Calculations on NiCuAl2 in Fm-3m (pair: Cu Ni) with PET-OMATPES, in a cluster expansion on structures that the potential relaxed and DFT didn't yield an antisite concentration at 1000 K from a cluster expansion fitted to a machine-learned potential of 50 % and a chemical ordering energy from a cluster expansion fitted to a machine-learning potential of -4 meV per atom.
With rev-vdW-DF2, we obtain for HgIBr in Cmc2$_{1}$, no. 36 an atomic volume of 36.2 Å^3/atom.
Calculations on TiAl3-type NbGa$_{3}$ with PBE yield a modulus of rigidity of 86 GPa and an E of 209 GPa.
Calculations on TlAsO$_{2}$ in Cc, no. 9 with r2SCAN+rVV10 yield an atomic volume of 18.6 Å^3/atom.
With r2SCAN, we obtain for LiSr2F4 in R3m an atomic volume of 17.4 Å^3/atom.
Calculations on PCl3 in Pnma with HSE06 yield a calculated E$_{gap}$ of 4.96 eV.
With PBEsol, we obtain for Ti4Nb13 in I4/m a ΔH$_{f}$ of 0.04 eV atom⁻¹.
With r2SCAN, we obtain for Sm$_{5}$Mg$_{12}$Ru$_{4}$Cd$_{3}$ in Cmmm, no. 65 a mass density of 5.65 g/cm^3, an E$_{compound}$ − E$_{competing}$ phases of 76 meV per atom and a density of states at the Fermi energy of 0.47 per eV per atom.
Calculations on Cs$_{3}$Zn$_{4}$Sb$_{5}$O$_{18}$ in C2, no. 5 with r2SCAN+rVV10 yield an atomic volume of 17.6 Å^3/atom.
With r2SCAN+rVV10, we obtain for RbRuO$_{3}$ in R$\bar{3}$, no. 148 a calculated E$_{gap}$ of 0.86 eV.
Calculations on Mn$_{3}$Zn in P4/mmm, no. 123 with r2SCAN yield an atomic volume of 14.5 Å^3/atom.
Calculations on Li$_{5}$MnN$_{4}$ in I$\bar{4}$2m, no. 121 with r2SCAN yield a mass density of 2.60 g/cm^3, an E$_{compound}$ − E$_{competing}$ phases of 204 meV per atom and an energy of cohesion of 3.43 eV atom⁻¹.
With PBE, we obtain for BaCr$_{2}$O$_{4}$ in Fd$\bar{3}$m, no. 227 an atomic volume of 13.5 Å^3/atom. Measurements on BaCr2O4 (Pmmn) find a volume of 13.37 Å³/atom (diffraction).
With DD-r2SCANH with spin-orbit coupling, we obtain for BaSi$_{6}$ON$_{8}$ in Imm2, no. 44 a difference between the lowest direct and fundamental band gaps (E$_{dir}$ − E$_{g}$) in DD-r2SCANH of 0.10 eV.
Calculations on Rb$_{2}$In$_{3}$ in I4/mmm, no. 139 with r2SCAN+rVV10 yield a calculated E$_{gap}$ of 0.30 eV.
Calculations on CsCoO$_{2}$ in Fmmm, no. 69 with r2SCAN+U yield an atomic volume of 21.7 Å^3/atom.